First-principles data

When FeSi2 (Fm-3m) is calculated with r²SCAN, the bulk modulus K is 191 GPa. When FeSi2 (Cmce) is measured, the bulk modulus is 243.5 GPa.
When Cd$_{2}$BeSe$_{2}$Te (P3m1) is calculated with r²SCAN, the bulk modulus K is 53 GPa.
When AuCaO$_{2}$ (Cmmm) (at the lattice parameters of SrAuO$_{2}$) is calculated with GGA-PBEsol, the bulk modulus K is 62 GPa.
We ran PET-OMAD-S (machine-learned potential) on InV$_{2}$N (R3m) and found that its bulk modulus K is 140 GPa.
We ran GGA-PBEsol on Ni$_{2}$Ca$_{3}$Sr$_{2}$ (C2/m) and found that its bulk modulus K is 25 GPa.
We ran r²SCAN on Pb3AsClBr2 (P4/mmm) (remark: doubtful: differences from other cells or methods may come from unequal k-meshes, smearings or other settings) and found that its bulk modulus K is 38 GPa.
We ran GGA-PBEsol on Nb$_{10}$Ge$_{7}$ (P$\bar{3}$1m) and found that its bulk modulus K is 190 GPa.
We ran LDA on BiInCdTe (R3m) (at the lattice parameters of CdInSbTe) and found that its bulk modulus K is 56 GPa.
We ran PET-OMat-S (machine-learned potential) on PtCo$_{3}$Pd$_{3}$Mn (P4mm) and found that its bulk modulus K is 142 GPa.
We ran GGA-PBEsol on Hg$_{2}$Zn$_{2}$SSe$_{3}$ (P3m1) (at the lattice parameters of Cd$_{2}$Hg$_{2}$SSe$_{3}$) and found that its bulk modulus K is 33 GPa.
We ran PET-OMat-S (machine-learned potential) on HfMoCN (P3m1) and found that its bulk modulus K is 270 GPa.
When AuMgSrSi$_{2}$ (I$\bar{4}$m2) is calculated with GGA-PBEsol, the bulk modulus K is 76 GPa.
We ran GGA-PBEsol on Fe3Ni (P4/mmm) and found that its bulk modulus K is 202 GPa.
We ran PET-OMat-S (machine-learned potential) on Zn$_{4}$Mg$_{2}$SeTe$_{5}$ (P3m1) (at the lattice parameters of Cd$_{2}$Zn$_{4}$SeTe$_{5}$) and found that its bulk modulus K is 36 GPa.
When AlZr$_{7}$N$_{2}$ (Fm$\bar{3}$m) is calculated with BEEF-vdW, the bulk modulus K is 138 GPa.
When Cd3Mg3SSe5 (Cm) is calculated with MACE-MPA-0 (machine-learned potential), the bulk modulus K is 44 GPa.
We ran PET-OMat-S (machine-learned potential) on BiSn$_{4}$Cu$_{2}$Ni$_{6}$Sb (P1) and found that its bulk modulus K is 99 GPa.
We ran PET-OMat-S (machine-learned potential) on AlGa$_{3}$BAs$_{5}$ (R3m) (at the lattice parameters of Ga$_{3}$AlBP$_{5}$) and found that its bulk modulus K is 119 GPa.
We ran PET-OMat-S (machine-learned potential) on Zr5Cu2Zn (I4/mmm) and found that its bulk modulus K is 97 GPa.
We ran r²SCAN on SnPb2Se3 (P-3m1) and found that its bulk modulus K is 52 GPa.
We ran SevenNet-l3i5 (machine-learned potential) on PtRh$_{6}$Cr (P4/mmm) and found that its bulk modulus K is 258 GPa.
We ran GGA-PBEsol on SnSi$_{5}$C$_{6}$ (P$\bar{4}$m2) and found that its bulk modulus K is 204 GPa.
We ran MACE-MPA-0 (machine-learned potential) on CoLiNa$_{2}$H$_{6}$ (P$\bar{3}$m1) and found that its bulk modulus K is 32 GPa.
We ran MACE-MPA-0+D3(BJ) (machine-learned potential) on HgAg$_{2}$GeS$_{2}$Se$_{2}$ (Fmm2) and found that its bulk modulus K is 54 GPa.
We ran HSE06 on InSbO4 (Cmcm) and found that its bulk modulus K is 67 GPa.
When ZnPt$_{3}$V$_{2}$ (P4/mmm) is calculated with PET-OMat-S (machine-learned potential), the bulk modulus K is 205 GPa.
We ran GGA-PBEsol on VFeCoGe (P4mm) and found that its bulk modulus K is 222 GPa.
We ran MACE-MPA-0 (machine-learned potential) on Zn$_{2}$SeO (P$\bar{4}$m2) and found that its bulk modulus K is 80 GPa.
When MgAg$_{7}$ (Fmmm) is calculated with HSE06, the bulk modulus K is 82 GPa.
When WSrO$_{4}$ (I4$_{1}$/amd) is calculated with HSE06, the bulk modulus K is 64 GPa. Experiment gives WSrO4 (scheelite, I41/a) a bulk modulus of 63 GPa (powder, ADXRD in diamond-anvil cell).
When Zn$_{2}$AgPt$_{3}$ (P4/mmm) is calculated with PET-OMAD-S (machine-learned potential), the bulk modulus K is 181 GPa.
When In$_{3}$Hf$_{5}$ (Cmmm) is calculated with GGA-PBEsol, the bulk modulus K is 108 GPa.